compound & symmetry & system & functional & remark & result & observed \\
\hline
Ca2MgIn3Zn6 & I4mm & - & PET-OMAD-S (machine-learned potential) & - & cell volume per atom 20 Å^3/atom & - \\
tetragonal ZrRh$_{2}$Li & P4/mmm, no. 123 & applied [110]–[001] shear of +2.4% & PBEsol & - & average DOS within approximately ±0.2 eV of the Fermi level 0.454 states/eV per atom; ⟨v$_{F}$⟩ 5.030 10⁵ m/s; strain energy E$_{s}$ 1.904 meV atom⁻¹; shear stress 1.733 GPa & - \\
hexagonal Zr$_{3}$PtRh$_{2}$Zn$_{3}$ & P$\bar{6}$2m, no. 189 & - & r2SCAN & - & compression modulus 156 GPa & - \\
TiAg2Sb & P4/mmm & - & HSE06 & without LO-TO splitting & ω$_{max}$(Γ) 227 1/cm & - \\
SrRuZn & P-6m2 & - & vdW-DF & - & frequency of the lowest Γ-point optical mode (negative values denote imaginary frequencies) 108.8 1/cm & - \\
orthorhombic W$_{3}$Zn$_{2}$CdGe$_{6}$ & Fmmm, no. 69 & - & HSE12 & - & cell volume per atom 16 Å^3/atom & - \\
trigonal AcCuTeO$_{6}$ & P312, no. 149 & applied [11$\bar{2}$0]–[0001] shear of +3.6% & PBEsol & without LO-TO splitting & ω$_{max}$(Γ) 686 1/cm & - \\
tetragonal PTO & - & [100] axis strained uniaxially by -2% & PBEsol & - & cell volume per atom 13 Å^3/atom & unstrained PbTiO3 (P4mm): volume 12.68 Å³/atom (298 K, diffraction) \\